Simulation summary

crystal & space group & functional & result & expt. \\
\hline
rock-salt strontia & Fm-3m & DFT (LDA) & Poisson's ratio (Hill) 0.246; longitudinal sound velocity vl (polycrystalline) 6.000 km s⁻¹; transverse acoustic velocity vT in polycrystalline form 3.483 km s⁻¹; Debye temperature ΘD from the average sound velocity 454.3 K & Poisson's ratio = 0.235 (isotropic average of measured elastic constants), longitudinal speed of sound = 5.674 km/s (300 K, Hill average of single-crystal elastic constants), transverse speed of sound = 3.43 km/s (rock salt, polycrystal), Debye temperature = 437.8 K (rock salt, 298 K, from elastic constants, Hill average of single-crystal elastic constants, ultrasonic pulse) \\
Co1 Ru1 W1 & Imm2 & DFT-PBEsol & Poisson's ratio (Hill) 0.325; longitudinal sound velocity vl (polycrystalline) 5.486 km s⁻¹; transverse acoustic velocity vT in polycrystalline form 2.795 km s⁻¹; Debye temperature ΘD from the average sound velocity 395.1 K & - \\
rock-salt LaP & Fm-3m & DFT-PBEsol & Poisson's ratio (Hill) 0.253; longitudinal sound velocity vl (polycrystalline) 5.128 km s⁻¹; transverse acoustic velocity vT in polycrystalline form 2.949 km s⁻¹; Debye temperature ΘD from the average sound velocity 326.3 K & - \\
Mg6 O8 Sn1 & Fm-3m & DFT-PBEsol & Poisson's ratio (Hill) 0.211; longitudinal sound velocity vl (polycrystalline) 7.838 km s⁻¹; transverse acoustic velocity vT in polycrystalline form 4.741 km s⁻¹; Debye temperature ΘD from the average sound velocity 714.1 K & - \\
Cd1 F6 Si1 & Fm-3m & DFT-PBEsol & Poisson's ratio (Hill) 0.359 & - \\
In1 Rh7 & Fm-3m & DFT (LDA) & Poisson's ratio (Hill) 0.282; longitudinal sound velocity vl (polycrystalline) 6.137 km s⁻¹; transverse acoustic velocity vT in polycrystalline form 3.380 km s⁻¹; Debye temperature ΘD from the average sound velocity 467.2 K & - \\
Ti6PdCu & Pm-3 & DFT-PBEsol & Poisson's ratio (Hill) 0.346; longitudinal sound velocity vl (polycrystalline) 5.755 km s⁻¹; transverse acoustic velocity vT in polycrystalline form 2.794 km s⁻¹; Debye temperature ΘD from the average sound velocity 376.8 K & - \\
Ag7 Ni1 & Fm-3m & DFT-PBEsol & Poisson's ratio (Hill) 0.352; longitudinal sound velocity vl (polycrystalline) 4.177 km s⁻¹; transverse acoustic velocity vT in polycrystalline form 1.994 km s⁻¹; Debye temperature ΘD from the average sound velocity 265.7 K & - \\
K2SiCl6 & Fm-3m & WC & Poisson's ratio (Hill) 0.263; longitudinal sound velocity vl (polycrystalline) 3.426 km s⁻¹; transverse acoustic velocity vT in polycrystalline form 1.942 km s⁻¹; Debye temperature ΘD from the average sound velocity 220.7 K & - \\
K1 Na2 Sb1 & Fm-3m & DFT-PBEsol & Poisson's ratio (Hill) 0.225; longitudinal sound velocity vl (polycrystalline) 3.587 km s⁻¹; transverse acoustic velocity vT in polycrystalline form 2.137 km s⁻¹; Debye temperature ΘD from the average sound velocity 230.9 K & - \\
C1 Co3 Sc1 & Pm-3m & DFT-r2SCAN & Poisson's ratio (Hill) 0.305; longitudinal sound velocity vl (polycrystalline) 7.165 km s⁻¹; transverse acoustic velocity vT in polycrystalline form 3.795 km s⁻¹; Debye temperature ΘD from the average sound velocity 571.1 K & - \\
N1 Ni6 Zn2 & Fm-3m & DFT-PBEsol & Poisson's ratio (Hill) 0.356; longitudinal sound velocity vl (polycrystalline) 5.830 km s⁻¹; transverse acoustic velocity vT in polycrystalline form 2.754 km s⁻¹; Debye temperature ΘD from the average sound velocity 422.7 K & - \\